Cd2Zn2S3Te in P3m1 / Stillinger-Weber (force field) / volume per atom: 24.4 Å³/atom
AgCu$_{4}$Bi in F$\bar{4}$3m, substitutional Mg on the Ag site, substitution level 1/4 / HSE06 hybrid DFT (remark: doubtful) / density of states N(E) averaged over approximately E$_{F}$ ± 0.4 eV: 0.215 states/eV per atom
BiSeBr, neutral Bi on the Br site in a sheet, 36-atom supercell, elemental reference states / GGA-PBEsol / defect formation enthalpy ΔH$_{f}$: 3.03 eV
TiPt2, (010) film, about 8 Å thick, with Ag for the outermost Pt / r2SCAN meta-GGA (remark: doubtful) / E$_{vac}$ − E$_{F}$: 4.14 eV
Ga$_{3}$Al$_{2}$P$_{4}$Sb in Imm2, (100) surface, 7.9-Å-thick slab / HSE06 hybrid DFT / calculated energy band gap: 1.18 eV
Ti$_{2}$CoGa$_{3}$ in P6$_{3}$/mmc, (10$\bar{1}$0) surface, 8.7-Å-thick slab / GGA-PBEsol / density of states N(E) averaged over approximately E$_{F}$ ± 0.2 eV: 0.956 states/eV per atom / spin polarization near the Fermi level: -4.90 % / highest spin moment of any atom: 0.523 Bohr magnetons
Hf$_{2}$GaN in R3m, neutral Ga-site vacancy, 28-atom supercell, elemental reference states / GGA-PBEsol / defect formation enthalpy ΔH$_{f}$: 3.15 eV
ZrSe$_{2}$Br$_{2}$ in C2/m, substitutional Te on the Br site, substitution level 1/12 / optB86b-vdW / M$_{tot}$ per cell: 1 Bohr magnetons / highest spin moment of any atom: 0.350 Bohr magnetons
UPS in P4/nmm, neutral P on the S site, simulation box of 24 atoms / DFT-LDA / density of states N(E) averaged over approximately E$_{F}$ ± 0.4 eV: 1.706 states/eV per atom / spin polarization near the Fermi level: 50.65 % / M$_{tot}$ per cell: 13.81 Bohr magnetons / highest spin moment of any atom: 1.537 Bohr magnetons
Fe2SN3 in Pm / HSE06 hybrid DFT (remark: doubtful: it relaxed to a cell whose proportions differ from the given one's by over 8%) / formation enthalpy: 0.39 eV atom⁻¹
GeS$_{2}$O$_{8}$ in C2/m / GGA-PBEsol / calculated widest gap in the density of states around E$_{F}$: 3.733 eV / calculated energy gap between occupied and unoccupied states: 3.733 eV
LaZnIn in P6$_{3}$mc, substitutional Ge on the In site, substitution level 1/8 / PET-OMat-S (machine-learned potential) / energy of substitution: -0.38 eV
LiO in P$\bar{6}$m2, (11$\bar{2}$0) surface, 9.3-Å-thick slab / HSE12 / calculated energy band gap: 4.34 eV [experimental value: bulk LiO (P63/mmc): optical gap 3.0 eV (powder, 295 K, UV/Vis diffuse reflectance)]
Y2InSn2 in P4/mbm, (100) surface, 15.4 Å film / r2SCAN meta-GGA / E$_{vac}$ − E$_{F}$: 3.40 eV
MgGa$_{2}$Te$_{4}$ in C2 / r2SCAN meta-GGA / calculated energy band gap: 1.83 eV
Ti3CuGa3 in C2/m, neutral Ga vacancy (next to 4 Ga and 7 Ti), 42-atom cell / r2SCAN+SOC / density of states N(E) averaged over approximately E$_{F}$ ± 0.4 eV: 0.719 states/eV per atom
D024 TiPt3 in P63/mmc, W substituting for Ti (site 1 of 2), 1 in 8 / HSE06 hybrid DFT / density of states N(E) averaged over approximately E$_{F}$ ± 0.4 eV: 0.302 states/eV per atom
Ba$_{2}$Sr$_{2}$Ca$_{3}$ in R$\bar{3}$m, neutral Ca on the Ba site, 28-atom supercell, elemental reference states / HSE06 hybrid DFT (remark: doubtful: it includes the strain energy of another functional's geometry) / defect formation enthalpy ΔH$_{f}$: 0.03 eV
Y$_{3}$PbC in Pm$\bar{3}$m, substitutional Bi on the Pb site, substitution level 1/8 / HSE06 hybrid DFT / density of states N(E) averaged over approximately E$_{F}$ ± 0.4 eV: 0.407 states/eV per atom
BeCu$_{3}$S$_{4}$ in P$\bar{4}$3m / LAK (remark: doubtful: it includes the strain energy of another functional's geometry) / energy of mixing ΔE$_{mix}$ (reference states: BeS and CuS, both in space group F$\bar{4}$3m): 28.95 meV per atom
Rb$_{2}$CdF$_{4}$ in I4/mmm, (001) surface, 6.9-Å-thick slab / LDA (VWN) (remark: doubtful: it includes the strain energy of another functional's geometry) / specific surface energy: 0.26 J/m^2
Mg2Sc2Ag3Zn in P-4m2, Cd substituting for Mg, 12.5% Cd / r2SCAN meta-GGA / lattice parameter along the a axis: 4.714 Å / unit-cell edge length c: 6.682 Å / avg. dopant–NN distance (8 neighbors): 2.921 Å / per-atom volume change ΔV/V$_{0}$: 0.002 %
HfZrSn in Pnma, (001) surface, 13.6-Å-thick slab / r2SCAN meta-GGA / density of states N(E) averaged over approximately E$_{F}$ ± 0.2 eV: 0.878 states/eV per atom
Pb$_{5}$S$_{2}$Se$_{3}$ in C2/m / HSE06 hybrid DFT / calculated widest gap in the density of states around E$_{F}$: 0.659 eV / calculated energy gap between occupied and unoccupied states: 0.659 eV
Ti3Al in I4/mmm, Zn substituting for Al, 1 in 9 / r2SCAN meta-GGA / energy of substitution: 0.58 eV
Ti$_{2}$SiMoC$_{4}$ in P3m1, neutral Ti-site vacancy (site 2 of 4), 48-atom supercell, elemental reference states / r2SCAN+SOC (remark: doubtful: it includes the strain energy of another functional's geometry) / defect formation enthalpy ΔH$_{f}$: 6.44 eV
SrPb$_{2}$F$_{6}$ in Immm, (110) surface, 10.1-Å-thick slab / r2SCAN meta-GGA / ionisation energy: 6.77 eV
ferroelectric CsH$_{2}$AsO$_{4}$ / HSE06 hybrid DFT / lattice parameter along the a axis: 11.29 Å / b-axis lattice constant: 11.70 Å / unit-cell edge length c: 7.954 Å [experimental value: a = 11.103, b = 11.516, c = 7.87 Å (diffraction, on the paper's own axes)]
RbKSn$_{2}$Bi$_{2}$ in P3m1, neutral Sn-site vacancy (site 1 of 2), 24-atom supercell, elemental reference states / r2SCAN+rVV10 (remark: doubtful) / defect formation enthalpy ΔH$_{f}$: 1.42 eV
YCuAs$_{2}$ in I4/mmm, (100) surface, 5.8-Å-thick slab / HSE06 hybrid DFT / calculated energy band gap: 0.00 eV
La5Ag4Cu in P4/mmm / r2SCAN+D3(BJ) / density of states N(E) averaged over approximately E$_{F}$ ± 0.4 eV: 0.967 states/eV per atom
Pt2PdAl in P4/mbm / HSEsol / density of states N(E) averaged over approximately E$_{F}$ ± 0.4 eV: 0.440 states/eV per atom